DFT results

compound  space group  expt.  theory  formation enthalpy [eV atom⁻¹]
rhombohedral Bi2S3  R-3m  Bi2S3 (Pnma): formation enthalpy -143.1 kJ/mol, or -0.2966 eV/atom (298 K, tabulated standard enthalpy of formation)  HSE06+D3  -0.39